Simulation summary

## CoAgAl₂ [P4/mmm], under uniaxial strain of +1% in the [001] direction
MACE-MPA-0 (machine-learned potential) results
lowest optical phonon frequency at Γ (imaginary shown as negative): 81.20 cm^-1

## SnSi2 [Fm-3m]
r2SCAN results
electronic density of states near the Fermi level (within about 0.2 eV): 0.547 states/eV per atom
average electron speed at the Fermi level: 11.88 10⁵ m/s
relative energy vs. the Cm polymorph: 743.6 meV/atom

## Cd₃Zn₂S₃Se₂ [R3m]
SevenNet-l3i5 (machine-learned potential) results
enthalpy of formation: -0.68 eV per atom

## ScGa2In3N6 [C2/m], +2% uniaxial strain along [001]
MACE-MPA-0 (machine-learned potential) results
average volume per atom: 11.8 Å³/atom

## half-Heusler LiZnAs
CHGNet 0.3.0 (machine-learned potential) results
remark: without LO-TO splitting
maximum zone-center phonon frequency (no LO-TO splitting): 263 cm^-1

## Y₂InGaO₆ [P6̄m2]
HSE06@PBE results
calculated band-gap energy: 3.67 eV

## ZrSiO₄ [Fmmm]
PBE results
average volume per atom: 24.2 Å³/atom
experiment: ZrSiO4 (I41/amd): volume = 10.99 Å³/atom (diffraction)

## CaCuHfO4 [I4mm]
PBE results
remark: doubtful
electronic density of states near the Fermi level (within about 0.2 eV): 0.095 states/eV per atom

## Lu₂CoAl₈ [P4/mmm]
PET-OMat-S (machine-learned potential) results
remark: without LO-TO splitting
maximum zone-center phonon frequency (no LO-TO splitting): 373 cm^-1

## ErGa₂ [P6/mmm], biaxially strained by +0.5% in the (101̄0) plane
PBEsol results
electronic density of states near the Fermi level (within about 0.2 eV): 3.313 states/eV per atom
average electron speed at the Fermi level: 0.904 10⁵ m/s
spin polarization ratio near the Fermi energy: -85.67 %
maximum local spin moment: 2.466 μ_B
total energy per atom referenced to zero strain: 44.24 meV/atom
⟨σ∥⟩ (tension positive): 0.754 GPa

## BaGdSi₄ [Immm], biaxially strained by +2% in the (010) plane
PBEsol results
average volume per atom: 22.3 Å³/atom

## Pb₂SrCl₆ [I4/mmm]
r2SCAN results
enthalpy of formation: -1.70 eV per atom

## Li₈TiGeO₈ [Amm2]
PBEsol0 results
calculated band-gap energy: 6.87 eV

## Sb₂Te₃, sheet, -1.6% uniaxial strain along the shortest lattice vector
PBE results
total energy per atom referenced to zero strain: 1.514 meV/atom
2D uniaxial stress σ (positive in tension): -0.931 N/m

## InAlN₂ [P3m1]
MACE-MPA-0 (machine-learned potential) results
shear modulus (VRH average): 66.21 GPa
Hill Young's modulus EH: 172.5 GPa
c11: 233.0 GPa
c12: 100.5 GPa
c13: 85.89 GPa
c33: 308.6 GPa

## Cu₂CdSnO₄ [P3̄m1], biaxially strained by +1% in the (101̄0) plane
PBE results
magnetic moment per atom: 0.08 μB per atom

## SrNbO₂Te [P4/mmm]
MACE-MPA-0 (machine-learned potential) results
enthalpy of formation: -1.82 eV per atom

## Sn2SeTe, sheet, +3% biaxial strain in its plane
GLLB-SC results
calculated band-gap energy: 1.68 eV

## hexagonal La2O3 [P-3m1], -0.5% biaxial strain in the (0001) plane
r2SCAN results
calculated lowest direct bandgap: 4.402 eV
experiment: La2O3 (C-form, Ia-3): optical gap = 5.6 eV (film, onset of strong absorption, UV absorption edge)

## PtPN₃ [Amm2]
PET-OMAD-S (machine-learned potential) results
lowest optical phonon frequency at Γ (imaginary shown as negative): 172.5 cm^-1

## GeBi₄Te₇ [P3̄m1]
rev-vdW-DF2 results
average volume per atom: 33.3 Å³/atom

## Au2CuSn3 [Cmc21], +2% biaxial strain in the (001) plane, other dimensions held
PBE results
electronic density of states near the Fermi level (within about 0.4 eV): 0.387 states/eV per atom
⟨σ∥⟩ (tension positive): 2.987 GPa

## Rb₃TaSe₄ [I4̄2m]
PBE results
enthalpy of formation: -1.07 eV per atom

## SnGeSSe₃ [P3m1], under uniaxial strain of -1% in the [11̄00] direction
PET-MAD-S 1.6+D3(BJ) (machine-learned potential) results
average volume per atom: 23.6 Å³/atom